Computed values

formula	symmetry	system	functional	remark	result	expt.
cubic V-Mo compound VMo3	Fm-3m, No. 225	-	PBEsol	-	density of states within about 0.2 eV of the Fermi level 0.538 states/eV per atom; mean Fermi velocity 6.544 10⁵ m/s; shear modulus (Hill average) 112.3 GPa; Young's modulus (Hill average) 295.0 GPa; elastic constant C11 470.7 GPa; elastic constant C12 160.7 GPa	-
L12 TiPd3	Pm-3m, No. 221	(001) biaxial strain, ε = +1%	HSE06	-	volume 14.8 Å³/atom	unstrained TiPd3 (Pm-3m): volume 13.94 Å³/atom (diffraction)
ZrAlSe	P4/nmm	-	HSE06	without LO-TO splitting	highest zone-center phonon 384 cm-1	-
InAl5N4As2	R3	+1.6% biaxial strain in the (0001) plane	r2SCAN	without LO-TO splitting	highest zone-center phonon 777 cm-1	-
rhombohedral Cd2Be3STe4	R3m, No. 160	-	HSE06	-	computed smallest direct gap 1.378 eV	-
cubic francium cadmium chloride FrCdCl3	Pm-3m, No. 221	-	PBEsol+D3(BJ)+SOC	-	shear modulus (Hill average) 18.56 GPa; Young's modulus (Hill average) 48.17 GPa; elastic constant C11 71.84 GPa; elastic constant C12 23.53 GPa; elastic constant C44 15.55 GPa	-
CuAl2-type CuIn2	I4/mcm	-	HSE06	-	volume 19.9 Å³/atom	-
tetragonal magnesium copper phosphide MgCuP	P4/nmm, No. 129	-	PBEsol	-	elastic constant C44 60.19 GPa; Poisson's ratio (Hill average) 0.296; longitudinal speed of sound in a polycrystal 6.075 km/s; transverse speed of sound in a polycrystal 3.272 km/s; elastic Debye temperature 443.1 K	-
orthorhombic rubidium lithium antimonide RbLi2Sb	Amm2, No. 38	-	r2SCAN	-	formation energy -0.67 eV/atom	-
NSe	C2/c	at 2 GPa	LDA	-	volume 15.2 Å³/atom	-
tetragonal zirconium silver silicide Zr2AgSi	P4/mmm, No. 123	-	HISS	-	volume 18.5 Å³/atom	-
monoclinic Si4GeSn3	P2, No. 3	uniaxially strained by +2.4% along [001], zero transverse strain	PET-MAD-S 1.6 (machine-learned potential)	-	lowest optical phonon at the zone centre (negative if imaginary) 63.72 cm⁻¹	-
tetragonal Hf-W compound Hf5W	P4/mmm, No. 123	-	r2SCAN+SOC	-	density of states within about 0.2 eV of the Fermi level 1.416 states/eV per atom	-
rhombohedral Cd3MgS3Te	R3m, No. 160	-	PET-OMAD-S (machine-learned potential)	-	bulk modulus 52 GPa	-
orthorhombic Ga5PAs4	Imm2, No. 44	-	PBEsol	-	computed band gap 0.66 eV	GaP0.2As0.8 (alloy, F-43m): band gap 1.65 eV (300 K, direct, electroreflectance)
monoclinic Rb2ZrCl2Br4	C2/m, No. 12	uniaxial [010] strain of -2%	PBEsol	-	static dielectric constant 10.3	-
Cr2In	I4/mmm	-	HSE06	-	formation energy 0.97 eV/atom	-
trigonal calcium tin telluride Ca2SnTe3	P-3m1, No. 164	-	rev-vdW-DF2	-	formation energy -1.25 eV/atom	-
hexagonal Sr-Ag compound SrAg5	P6/mmm, No. 191	under biaxial strain of +3% in the (11-20) plane, other dimensions fixed	CHGNet 0.3.0 (machine-learned potential)	-	energy relative to the unstrained cell 12.18 meV/atom; mean in-plane stress, positive in tension 2.680 GPa	-
tetragonal Ta-Ir-In compound TaIr2In	I4/mmm, No. 139	-	r2SCAN+SOC	-	formation energy -0.45 eV/atom	-
HgCd5S2Te4	P3m1	-	SOGGA	-	formation energy -0.32 eV/atom	-
tetragonal silver tetrachlorogallate	I-4, No. 82	-	PBEsol	without LO-TO splitting	highest zone-center phonon 355 cm-1	-
In2GaAlP4	Cm	-	r2SCAN+D4	-	computed band gap 1.59 eV	Al0.25Ga0.25In0.5P (alloy, F-43m): band gap 2.25 eV (disordered alloy, at direct-indirect crossover composition)
tetragonal Y-Pt-Ni compound Y3PtNi2	P4/mmm, No. 123	-	MACE-MPA-0 (machine-learned potential)	without LO-TO splitting	highest zone-center phonon 149 cm-1	-
monoclinic Ba2CuAgCd2S5	Cm, No. 8	-	HSE06	-	computed band gap 2.05 eV	-
tetragonal calcium zinc copper germanide CaZnCuGe2	I-4m2, No. 119	-	SevenNet-0 (machine-learned potential)	-	lowest optical phonon at the zone centre (negative if imaginary) -38.10 cm⁻¹	-
thortveitite-type cobalt pyrophosphate	-	-	HSE06	-	largest spin moment on one atom 2.733 μB	-
trigonal GeSiC	P3m1, No. 156	at a pressure of 3 GPa	HSE12s	-	volume 13.7 Å³/atom	-
tetragonal Ni-Ag-Pb compound NiAgPb4	P4/mmm, No. 123	-	PBEsol+DMFT	-	largest lasting moment of a d shell in the paramagnet 0.074 μB; largest instantaneous moment of a d shell 0.968 μB; mass enhancement of the quasiparticles 1.126	-
LaFeGa5	P4/mmm	-	HSE06	not the ground state; doubtful	volume 18.6 Å³/atom	-
monoclinic HfZrSe2Te2	C2/m, No. 12	(100) biaxial strain, ε = -2.4%	rVV10	-	density of states within about 0.2 eV of the Fermi level 0.206 states/eV per atom; energy relative to the unstrained cell 10.09 meV/atom; mean in-plane stress, positive in tension -2.372 GPa	-
orthorhombic barium scandium copper selenide BaScCuSe3	Cmcm, No. 63	-	r2SCAN	-	density 5.533 g/cm³; mean distance to the nearest neighbour 2.613 Å; lattice constant a 4.061 Å; lattice constant b 13.93 Å; lattice constant c 10.25 Å; mean distance from the Se site to its first shell of neighbours 2.530 Å	-